Computed values

ordered Mg0.5Zn0.5GeO3 [R3]
functional: GW (G₀W₀@PBEsol)
computed smallest direct gap: 5.552 eV

As3O12RbSn2 [R-3], lattice fixed to that of RbSn2P3O12
functional: r2SCAN meta-GGA
computed smallest direct gap: 3.794 eV

AgCu2Al3O6 [C2/m], -1.5% biaxial strain in the (001) plane
functional: HSEsol
computed smallest direct gap: 3.753 eV

Ta2O5 [I4/mmm], at 5 GPa
functional: HSE06@PBE
computed smallest direct gap: 3.574 eV
observed: Ta2O5 (Amm2) at ambient pressure: band gap 4.0 eV (powder, diffuse reflectance)

NbO10Ta2V [Pm], under uniaxial strain of +1.5% in the [001] direction, other dimensions fixed
functional: HSEsol
computed smallest direct gap: 3.053 eV

MgO5Zr2 [Cmcm], under biaxial strain of +1.5% in the (001) plane
functional: HSE06@PBE
computed smallest direct gap: 6.454 eV

beta-GaInO3, -0.5% [010] uniaxial strain
functional: revPBE+D3(BJ)
computed smallest direct gap: 1.862 eV
observed: unstrained GaInO3 (β-Ga2O3 type, C2/m): band gap 3.3 eV (approximate)

BaO9Sr2Ti3 [P-3m1]
functional: HSE06 hybrid DFT
computed smallest direct gap: 3.416 eV

zirconium silicate [Cmmm], lattice fixed to that of ZrGeO4
functional: GW (G₀W₀@PBE)
computed smallest direct gap: 2.924 eV

α-Ga4GeO8 [C2/m], at 12 GPa
functional: DFT (PBE)
computed smallest direct gap: 2.760 eV

ceria (CeO2) [Fm-3m], under biaxial strain of -1% in the (001) plane
functional: HSE06 hybrid DFT
computed smallest direct gap: 3.795 eV
observed: unstrained CeO2 (cubic fluorite, Fm-3m): smallest direct gap 3.27 eV (powder, UV-vis absorption)

ordered In0.5Ga0.5N [Pmn21], -2% [010] uniaxial strain
functional: HSE06@PBE
computed smallest direct gap: 1.351 eV
observed: In0.5Ga0.5N (alloy, wurtzite, P63mc): band gap 1.75 eV (film, 295 K, optical absorption)

gold(I) iodide [P42/ncm]
functional: DFT-LDA
computed smallest direct gap: 1.308 eV

ordered Zr0.5Ti0.5O2 [I-4m2], under biaxial strain of +1% in the (001) plane
functional: GW (G₀W₀@PBE)
computed smallest direct gap: 3.965 eV
observed: unstrained Zr0.5Ti0.5O2 (alloy, Pbcn): band gap 3.65 eV (diffuse reflectance at room temperature)

cadmium chloride [R-3m]
functional: r²SCAN+D3(BJ)-ATM
computed smallest direct gap: 4.367 eV
observed: band gap 6.4 eV (single crystal, near-normal-incidence reflectance)

Zn2SSe [R3m], +1.6% uniaxial strain along [0001]
functional: HSE06@PBE
computed smallest direct gap: 2.479 eV